First-principles data

Q: What does DFT-HSE06 give for the (10-10) ScCo2 surface (space group P63/mmc, no. 194) (12.4 Å thick film) (remark: doubtful: it includes the strain energy of another functional's geometry)?
A: The surface energy is 1.57 J/m².

Task: estimate the MACE-MPA-0 (machine-learned potential) result for CrPt3 (space group P63/mmc, no. 194).
Answer: bulk modulus 226 GPa

Task: estimate the HISS result for molybdenum-site tungsten in Mo6GaSi (space group Pm-3, no. 200) (1 of 24 replaced).
Answer: density of states within about 0.4 eV of the Fermi level 0.372 states/eV per atom

Q: What does DFT-r2SCAN give for the (100) ScPtCu surface (space group I4mm, no. 107) (8.4 Å thick film)?
A: The work function is 3.78 eV.

Q: What does N12 give for CaCu2Sb2O4Se2 (space group I4/mmm)?
A: The density of states within about 0.4 eV of the Fermi level is 0.383 states/eV per atom.

Task: estimate the PBEsol+SOC result for a neutral Li interstitial in NiHgF6 (space group R-3) (32-atom cell).
Answer: net spin moment of the cell 1.001 μB, largest spin moment on one atom 0.242 μB and largest orbital moment on one atom, in size 0.011 μB

Q: What does DFT-r2SCAN give for the (0001) surface of MgSnP (space group R-3m) (9.1 Å film)?
A: The electron affinity is 2.79 eV.

Q: What does r²SCAN+rVV10 give for a sheet of W2SnTeS3Se2 (remark: doubtful: it includes the strain energy of another functional's geometry)?
A: The energy of mixing from W2SnS4Se2 and W2SnTe4Se2 as such sheets is -7.294 meV/atom.

Q: What does HISS give for the (100) Pt3Cu4 surface (space group I4/mmm, no. 139) (6.8 Å thick film)?
A: The theoretical band gap is 0.00 eV.

Q: What does SOGGA give for Ca5VO6 (space group C2/m, no. 12) (remark: not the ground state)?
A: The largest spin moment on one atom is 2.439 μB.

Q: What does DFT-PBEsol give for oxygen-site fluorine (site 4 of 5) in ScAlTiO5 (space group Cmc21, no. 36) (1 of 30 replaced)?
A: The theoretical widest gap near the Fermi level is 3.233 eV and the theoretical gap between filled and empty levels is 0.023 eV.

Task: estimate the r²SCAN+SOC result for La2PtCu3 (space group Fmmm, no. 69).
Answer: density of states within about 0.4 eV of the Fermi level 0.597 states/eV per atom

Q: What does DFT-PBEsol give for aluminum-site tin (next to 6 Al, 4 Co and 4 Ni) in RuCoNiAl3 (space group P4mm, no. 99) (1 of 12 replaced)?
A: The density of states within about 0.4 eV of the Fermi level is 0.468 states/eV per atom, the spin polarisation near the Fermi level is 1.61 %, the net spin moment of the cell is 0.580 μB and the largest spin moment on one atom is 0.190 μB.

Task: estimate the WC result for zirconium-site hafnium in LiZrPdAl (space group F-43m, no. 216) (1 of 8 replaced) (remark: doubtful: it includes the strain energy of another functional's geometry).
Answer: substitution energy 0.13 eV

Q: What does DFT-r2SCAN give for boron-site carbon in BaIr2B2 (space group I4/mmm, no. 139) (1 of 10 replaced)?
A: The lattice constant a is 3.923 Å, the lattice constant c is 11.46 Å, the mean distance from the doped site to its 4 nearest neighbours is 2.116 Å and the change in volume per atom is -0.902 %.

Q: What does rev-vdW-DF2 give for a neutral zirconium vacancy defect in La2ScZrAs4 (space group P2/m, no. 10) (32-atom cell, μ_i = μ_i(pure element)) (remark: doubtful: it includes the strain energy of another functional's geometry)?
A: The formation energy is 4.63 eV.

Task: estimate the DFT-r2SCAN result for the (001) TaMoSi surface (space group Pnma, no. 62) (8.0 Å thick film).
Answer: density of states within about 0.2 eV of the Fermi level 0.643 states/eV per atom

Task: estimate the DFT-r2SCAN result for the (010) Mg5VO6 surface (space group C2/m, no. 12) (9.0 Å thick film).
Answer: largest spin moment on one atom 1.909 μB

Q: What does DFT-HSE06 give for FePt2Au (space group R-3m, no. 166) (remark: doubtful: it includes the strain energy of another functional's geometry)?
A: The formation energy is -0.24 eV per atom.

Q: What does DFT-r2SCAN give for VO2 (space group I4/m, no. 87)?
A: The lattice constant a is 10.03 Å, the lattice constant c is 2.839 Å, the density is 3.860 g/cm³, the mean distance to the nearest neighbour is 1.841 Å and the shortest distance between two atoms is 1.829 Å.
As measured, it has a = 8.476, c = 3.824 Å (VO2 (A_H)). As measured, VO2 (monoclinic, P21/c) has a density of 4.65 g/cm³ (X-ray density).

Q: What does DFT-r2SCAN give for spinel TiS2?
A: The bulk modulus is 54 GPa.
In the lab, TiS2 (P-3m1) shows a bulk modulus of 45.9 GPa (by x-ray diffraction under pressure).

Task: estimate the r²SCAN+D3(BJ) result for TiReMoS3Se3 (space group Cm).
Answer: density 6.331 g/cm³, mean distance to the nearest neighbour 2.428 Å, lattice constant a 12.65 Å, lattice constant b 3.260 Å, lattice constant c 9.843 Å and β of the conventional cell 121.0 °

Task: estimate the BEEF-vdW result for Cd2Zn3S2Se3 (space group Imm2, no. 44).
Answer: hole mass (harmonic mean over directions) 0.294 m_e

Task: estimate the DFT-PBEsol result for the (11-20) surface of W2Al (space group P-3m1) (13.3 Å film).
Answer: surface energy 2.71 J/m²